DFT results

1. CaWO4 (I4_1/a): MACE-MPA-0 (machine-learned potential) mean atomic volume 13.7 Å3/atom [observed: volume = 13.04 Å³/atom (298 K, diffraction)]
2. Zn2La2CuAgP4 (Cm): WC (remark: doubtful: it includes the strain energy of another functional's geometry) formation enthalpy -0.75 eV/atom
3. WRuAg2 (Amm2): PBEsol (remark: without LO-TO splitting) highest-frequency Γ mode without LO–TO splitting 227 cm⁻¹
4. Sc2SiGeTe6 (R3): rVV10 (remark: without LO-TO splitting) highest-frequency Γ mode without LO–TO splitting 384 cm⁻¹
5. stannite Cu2HgSiTe4 (I-42m), ε = +1.6% along [100], all other strain components zero: evGW0@r²SCAN calculated lowest direct bandgap 0.433 eV
6. AlSb (F-43m), -1% [111] uniaxial strain: HSE06 calculated E_gap 1.70 eV [observed: unstrained AlSb (F-43m): band gap = 1.65 eV (indirect)]
7. InSb (Cmcm): PBEsol (remark: without LO-TO splitting) highest-frequency Γ mode without LO–TO splitting 134 cm⁻¹ [observed: InSb (zincblende, F-43m): highest zone-centre phonon = 179.6 cm⁻¹ (300 K, polarized micro-Raman)]
8. Ta3S2 (I4/mmm): HSE06+D3(BJ) calculated E_gap 0.00 eV